r2SCAN run on ordered Hf1.5Ti0.5N (Amm2) finished: a-axis length = 3.193 Å, b-axis lattice constant = 7.514 Å, unit cell dimension c = 7.272 Å, ρ = 11.64 g/cc, average nearest-neighbor distance = 2.163 Å, shortest Ti–neighbor distance in the first coordination shell = 2.111 Å
r2SCAN run on kesterite Cu2ZnGeS4 (I-4) finished: Debye temperature from elastic wave velocities = 367.5 K; vs experiment: Cu2ZnGeS4 (I-42m): Debye temperature 340 K (polycrystal, from elastic constants, from ultrasonic pulse-echo speeds of sound)
rev-vdW-DF2 run on C3H12GaN (R3m), at 4 GPa finished: cell volume per atom = 7.5 Å3/atom; vs experiment: C3H12GaN (R3m) at ambient pressure: volume 9.78 Å³/atom (150 K, diffraction)
HSE06 run on chalcopyrite CuAlSe2 (I-42d), uniaxially strained by -0.5% along [001] finished: theoretical E_gap = 2.30 eV; vs experiment: unstrained CuAlSe2 (chalcopyrite, I-42d): band gap 2.65 eV (110 K, direct)
PBEsol run on Co2PtNi (Pmma), pressurized to 4 GPa finished: electronic DOS in a window of about ±0.2 eV centered on the Fermi energy = 1.091 states/eV per atom, spin polarisation near the Fermi level = -49.04 %, maximum local spin moment = 1.702 μB
r2SCAN run on ScTiTa2O8 (P2), with the lattice vectors of LuScTa2O8 finished: theoretical E_gap = 0.53 eV
HSE06+D3(BJ) run on NbTe3 (P21/m) finished: theoretical E_gap = 0.00 eV
MACE-MPA-0 (machine-learned potential) run on LiAlPb2O6 (R3) finished: cell volume per atom = 12.1 Å3/atom